crystal & space group & case & functional & remark & result & experimental value \\
\hline
Mg3BeO4 & Cm & - & MS0 & - & ΔH$_{f}$ -2.76 eV/atom & - \\
orthorhombic MoIn$_{2}$SbO$_{8}$ & Cmmm, no. 65 & - & r²SCAN & not the ground state & harmonic average of the effective mass of holes over crystal directions 0.957 mₑ; maximum spin magnetic moment on a single atom 0.591 μB & - \\
tetragonal AgCu$_{2}$Ti & I$\bar{4}$m2, no. 119 & - & PET-OMat-S (machine-learned potential) & without LO-TO splitting & ω$_{max}$(Γ) 242 cm-1 & - \\
orthorhombic ScHf$_{4}$Ti & Amm2, no. 38 & +1.2% isotropic strain within the (100) plane & PET-OMat-S (machine-learned potential) & - & cell volume per atom 22.1 Å3/atom & - \\
VFeF6 & R-3 & +1% biaxial strain in the (0001) plane & HSE12 & - & maximum spin magnetic moment on a single atom 4.326 μB; strain energy E$_{s}$ 0.273 meV per atom; direction-averaged in-plane stress σ$_{ip}$ (positive for tension) 0.364 GPa & - \\
chalcopyrite beryllium silicon nitride & I$\bar{4}$2d, no. 122 & 2.5 GPa & r²SCAN & - & softest optical mode frequency at q = 0 (negative if unstable) 457.8 cm-1; average κ$_{L}$ at 300 K 183.3 W/(m·K); lattice contribution to the thermal conductivity normal to the c axis at 300 K 172.5 W/(m·K); c-axis lattice thermal conductivity at 300 K 204.9 W/(m·K); average lattice thermal conductivity of the isotopically pure crystal at 300 K 192.1 W/(m·K) & - \\
ScNi2Si & P63/mmc & - & r²SCAN & - & cell volume per atom 13.6 Å3/atom & - \\
orthorhombic YCu$_{4}$Ga & Cmmm, no. 65 & - & LDA & - & ΔH$_{f}$ -0.32 eV/atom & - \\
rhombohedral Ga$_{3}$BP$_{4}$ & R3m, no. 160 & -1% [0001] uniaxial strain & rVV10 & - & calculated lowest direct bandgap 0.617 eV & - \\
rhombohedral La$_{4}$Mg$_{3}$Ga & R$\bar{3}$m, no. 166 & +1.5% [1$\bar{1}$00] uniaxial strain & r²SCAN & - & ⟨ε$_{⊥}$⟩ -0.377 % & - \\
hexagonal NbIrZn & P$\bar{6}$2m, no. 189 & - & vdW-DF-C09 & doubtful: it includes the strain energy of another functional's geometry & ΔH$_{f}$ -0.41 eV/atom & - \\
zircon-type lutetium orthovanadate & I4$_{1}$/amd, no. 141 & - & PET-OMAD-S+D3(BJ) (machine-learned potential) & - & cell volume per atom 12.6 Å3/atom & volume = 12.80 Å³/atom (298 K, diffraction) \\
PtAl4 & R-3m & - & SevenNet-l3i5 (machine-learned potential) & - & elastic stiffness coefficient c$_{44}$ 19.93 GPa; polycrystalline Poisson's ratio ν (Hill average) 0.404; longitudinal acoustic velocity (polycrystalline average) 4.420 km/s; aggregate shear-wave velocity V$_{S}$ 1.775 km/s; Debye temperature from elastic constants 238.8 K & - \\
cubic hafnium(IV) nitride & - & - & LDA & - & refractive index difference n$_{e}$ − n$_{o}$ 0.000 & - \\
tetragonal LaSnC & P4/nmm, no. 129 & - & PBEsol & - & calculated band gap 0.00 eV & - \\
1T-titanium diselenide & P$\bar{3}$m1, no. 164 & - & r²SCAN+D3(BJ) & - & DOS within ~0.2 eV of E$_{F}$ 0.247 states/eV per atom; average Fermi velocity 3.331 10⁵ m/s & - \\
monoclinic YAuS$_{2}$ & C2/m, no. 12 & - & SevenNet-0 (machine-learned potential) & - & cell volume per atom 27.2 Å3/atom & - \\
Hf6NiPt & Pm-3 & - & PET-OMat-S (machine-learned potential) & - & cell volume per atom 19.5 Å3/atom & - \\
monoclinic AuAg$_{2}$Zn & C2/m, no. 12 & - & PBEsol & - & cell volume per atom 16.0 Å3/atom & - \\
trigonal Hf$_{2}$Zr$_{2}$O & P$\bar{3}$m1, no. 164 & - & rMS-RPBEl & - & ΔH$_{f}$ -0.92 eV/atom & - \\
rhombohedral GePTe$_{3}$ & R$\bar{3}$, no. 148 & -1.5% isotropic strain within the (0001) plane & r²SCAN+D3(BJ) & doubtful: it relaxed to a cell whose proportions differ from the given one's by over 8% & cell volume per atom 31.8 Å3/atom & - \\
ScZnAlO4 & R3m & - & PBEsol & - & calculated band gap 3.19 eV & - \\
Li2Sr2PSb & P-6m2 & on the lattice of Li2Sr2PAs & r²SCAN & - & calculated band gap 1.20 eV & - \\
tetragonal NbRh$_{2}$Al & P4/mmm, no. 123 & - & PBEsol & - & ΔH$_{f}$ -0.78 eV/atom & - \\
PdPtSb & F-43m & - & PBEsol & - & cell volume per atom 19.5 Å3/atom & - \\
tetragonal CdSb$_{2}$ & I4$_{1}$22, no. 98 & -0.75% isotropic strain within the (110) plane & MACE-MPA-0 (machine-learned potential) & - & softest optical mode frequency at q = 0 (negative if unstable) 28.49 cm-1 & - \\
hexagonal copper monosulfide (CuS) & P6$_{3}$mc, no. 186 & -1.2% isotropic strain within the (0001) plane & r²SCAN+D3(BJ)-ATM & - & DOS within ~0.4 eV of E$_{F}$ 0.739 states/eV per atom; strain energy E$_{s}$ 2.033 meV per atom; direction-averaged in-plane stress σ$_{ip}$ (positive for tension) -1.494 GPa & - \\
tetragonal CaHgC$_{4}$N$_{4}$S$_{4}$ & I$\bar{4}$, no. 82 & - & OFR2 & - & cell volume per atom 18.6 Å3/atom & - \\
hexagonal PtNi$_{5}$ & P$\bar{6}$m2, no. 187 & at the lattice parameters of CoNi$_{5}$ & WC & - & total magnetic moment per atom 0.57 μ_B/atom & - \\
orthorhombic Ni$_{5}$Pb & Cmmm, no. 65 & - & rev-vdW-DF2 & - & DOS within ~0.2 eV of E$_{F}$ 1.522 states/eV per atom; spin polarization near E$_{F}$ -21.34 %; maximum spin magnetic moment on a single atom 0.125 μB & - \\
NaAgAl2S4 & I-4 & +2% biaxial strain in the (001) plane & N12 & - & strain energy E$_{s}$ 2.288 meV per atom; direction-averaged in-plane stress σ$_{ip}$ (positive for tension) 0.891 GPa & - \\
Sc2ZrPdPt2 & C2/c & +2% biaxial strain in the (001) plane & MS-PBEl & - & calculated band gap 0.00 eV & - \\